Calculated properties

PbZn3TeSSe2 (Cm) / MS2 (remark: doubtful: it includes the strain energy of another functional's geometry) / ΔHf -0.46 eV per atom
AlSiP (P3m1, #156), -1.5% uniaxial strain along [0001] / evGW0@PBEsol / computed energy gap 1.61 eV
Hg3As2Cl2 (P-1, #2) / r2SCAN+D3(BJ)-ATM+SOC / volume 28.8 Å^3/atom
PbO2 (I4_1/amd, #141), -1.5% biaxial strain in the (100) plane / MVS / computed smallest valence-to-conduction band gap at the same k-point 1.166 eV
Sn3GeS2Se6 (P3m1), +0.8% biaxial strain in the (0001) plane / HSE06+D3(BJ) / computed energy gap 0.77 eV
La2TiNbGe2 (P-4m2), -1% biaxial strain in the (001) plane / MACE-MPA-0 (machine-learned potential) (remark: without LO-TO splitting) / highest optical phonon frequency at Γ 202 cm⁻¹
TiOsIrAl (F-43m, #216) / DFT-r2SCAN / lattice parameter along the a axis 6.081 Å / mass density 13.51 g/cm3 / mean nearest-neighbor separation 2.633 Å
ordered K3AuSe0.5S1.5 (R3, #146) / DFT-r2SCAN / total (electronic + ionic) dielectric constant 6.3
MgPb2Sn2Se5 (R3m, #160) / DFT-PBEsol (remark: without LO-TO splitting) / highest optical phonon frequency at Γ 227 cm⁻¹
BiNbO4 (C2/c), -2% biaxial strain in the (001) plane / LC-ωPBE / volume 12.7 Å^3/atom; vs observed: unstrained BiNbO4 (P-1): volume 13.55 Å³/atom (diffraction)
MgSnF6 (Fm-3m), at 4 GPa / DFT-PBEsol / volume 14.8 Å^3/atom
Ti2Zn2NiCuAl2 (P-4m2, #115) / DFT-r2SCAN / intrinsic resistivity at 300 K 47.2 μΩ cm
TaNbWAg3 (Pm, #6) / DFT-r2SCAN / computed energy gap 0.00 eV
Pb3Zn2STe4 (Cm, #8) / DFT-r2SCAN (remark: doubtful: two programs disagree under PBEsol) / lattice parameter along the a axis 14.25 Å / conventional unit cell angle β 120.3 degrees
CaNiCN (P4/nmm, #129) / DFT-PBEsol / bulk modulus K 158 GPa
Pb3ZnSeTe3 (Cm, #8) / DFT-PBEsol / G_Hill 13.56 GPa / E_VRH 35.23 GPa / Hill-averaged Poisson ratio 0.299 / polycrystalline longitudinal sound velocity 2.490 km/s / transverse elastic wave velocity in the polycrystal 1.334 km/s